DFT results

Calculations on the (010) surface of Ag2CuAl2 (space group Immm) (3.9 Å film) with SevenNet-l3i5 (machine-learned potential) yield a surface energy of 1.13 J/m2.
Calculations on a (010) film of PtNiSi<sub>2</sub> (about 11 Å thick (on the ordered crystal's own axes), with Al for the outermost Si) with LDA yield a density of states within about 0.2 eV of the Fermi level of 0.436 states/eV per atom.
With r²SCAN, we obtain for a (0 0 1) slab of distrontium cuprate (Sr<sub>2</sub>CuO<sub>3</sub>) (space group #71) (19.1 Å film) a calculated band gap of 0.00 eV. In the lab, bulk Sr2CuO3 (Immm) shows an optical gap of 1.5 eV (roughly, the absorption edge, at an unstated temperature).
With PET-OMAD-S (machine-learned potential), we obtain for Au<sub>2</sub>In<sub>4</sub>Ag<sub>3</sub>Sn (space group #38) (remark: doubtful: the cell and its end members may not have kept one structure) an energy of mixing from AuIn2Sn2 and AuIn2Ag2 in the Fmm2 structure of 7.742 meV/atom.